Task: estimate the DFT-PBE result for La438 [I4/mmm, #139].
Answer: volume 14 Å³/atom
Experiment gives it a volume of 13.72 Å³/atom (diffraction).

Q: What does DFT-HSE06 give for PZT 50/50 [I4mm, #107]?
A: The calculated smallest direct gap is 4.333 eV.

Q: What does DFT-r2SCAN give for Al2CuCo [P2/m, #10] (remark: doubtful: it includes the strain energy of another functional's geometry)?
A: The formation energy is -0.1 eV/atom.

Task: estimate the DFT-PBEsol result for CuAu-ordered InGaSb2.
Answer: lattice constant a 4.459 Å, lattice constant c 6.346 Å, density 5.634 g/cm³ and mean distance to the nearest neighbour 2.706 Å

Task: estimate the DFT (LDA) result for La2GaAlS6 [C2/m].
Answer: electron effective mass 0.43 m_e

Task: estimate the WC result for a sheet of NiFI (remark: without LO-TO splitting).
Answer: highest zone-center phonon 300 cm-1

Task: estimate the DFT-PBEsol result for PbSiGe2 [P3m1, #156] (under uniaxial strain of -2.4% in the [1-100] direction, other dimensions fixed).
Answer: energy relative to the unstrained cell 5.182 meV/atom and uniaxial stress, positive in tension -2.473 GPa

Task: estimate the DFT-PBE result for C40 tungsten disilicide (remark: without LO-TO splitting).
Answer: highest zone-center phonon 406 cm-1
Experimentally, WSi2 (I4/mmm) has a highest zone-centre phonon of 450 cm⁻¹ (film, Raman scattering).

Q: What does DFT-r2SCAN give for a sheet of ZnO (+3% biaxial strain in its plane)?
A: The energy relative to the unstrained cell is 40.05 meV/atom and the mean in-plane stress, positive in tension is 4.920 N/m.

Q: What does PET-MAD-S 1.6 (machine-learned potential) give for lead(II) selenide [Fm-3m, #225] (using the PbS cell parameters) (remark: without LO-TO splitting)?
A: The highest zone-center phonon is 84 cm-1.
Experimentally, unstrained PbSe (NaCl type, Fm-3m) has a zone-centre TO phonon of 44 cm⁻¹ (77 K).

Task: estimate the DFT-PBE result for Sc2InBN4 [I-4m2, #119].
Answer: formation energy -0.5 eV/atom

Q: What does vdW-DF-cx give for PbAu2P2 [Cmcm, #63] (biaxially strained by +0.75% in the (001) plane)?
A: The volume is 21 Å³/atom.
When unstrained PbAu2P2 (Cmcm) is measured, the volume is 20.64 Å³/atom (diffraction).

Task: estimate the PET-OMat-S (machine-learned potential) result for Nb4C3N [P-6m2].
Answer: energy relative to the Fmm2 order -0.606 meV/atom

Q: What does DFT (LDA) give for Ga6InAlAs8 [I-42m, #121] (under uniaxial strain of +0.5% in the [100] direction)?
A: The volume is 23 Å³/atom.

Q: What does DFT-PBEsol give for MoW2Nb [Pm, #6] (external pressure of 4 GPa)?
A: The density of states within about 0.2 eV of the Fermi level is 0.423 states/eV per atom and the mean Fermi velocity is 7.632 10⁵ m/s.

Task: estimate the DFT-r2SCAN result for rock-salt AgF [Fm-3m].
Answer: volume 15 Å³/atom
When it is measured, the volume is 14.89 Å³/atom (diffraction).

Q: What does PBE0@PBE give for Al2GaInSe6 [Pm, #6] (under +3% shear between [001] and [010])?
A: The calculated smallest direct gap is 2.451 eV.

Task: estimate the mBJ result for ecandrewsite (zinc metatitanate).
Answer: hole mass (harmonic mean over directions) 1.761 m_e

Task: estimate the DFT-HSE06 result for SnHf3O8 [P-4m2, #115].
Answer: calculated smallest direct gap 4.189 eV

Task: estimate the DFT-r2SCAN result for AgNa2I3 [P-3m1, #164].
Answer: volume 32 Å³/atom

Q: What does DFT-PBEsol give for Nb2SeS [P-6m2, #187]?
A: The volume is 16 Å³/atom.

Q: What does DFT-HSE06 give for wurtzite GaN [P63mc]?
A: The calculated band gap is 3.0 eV.
Experimentally, it has a band gap of 3.39 eV (bulk).

Q: What does DFT-PBEsol give for TaAlN2O [C2/m, #12]?
A: The lattice constant a is 7.599 Å, the lattice constant b is 7.892 Å, the lattice constant c is 5.050 Å, the density is 7.111 g/cm³, the mean distance to the nearest neighbour is 1.911 Å and the β of the conventional cell is 129.0 °.

Q: What does DFT-r2SCAN give for AlB2-type scandium diboride (under uniaxial strain of -1% in the [1-100] direction) (remark: without LO-TO splitting)?
A: The highest zone-center phonon is 781 cm-1.